Ca<sub>4</sub>GdO<sub>10</sub>B<sub>3</sub> [Cm, No. 8] by PBE+D3 -> static relative permittivity 11 [measured: static permittivity 13.3 (along b, capacitance at 100 kHz)]
Er-211 (Er211) by BLYP -> static relative permittivity 24 [measured: static permittivity 13.5 (ceramic, at 11 GHz)]
perovskite FeErO<sub>3</sub> by PBEsol -> static relative permittivity 57
rock-salt CaS [Fm-3m] by r2SCAN+D4 -> static relative permittivity 11 [measured: static permittivity 9.3]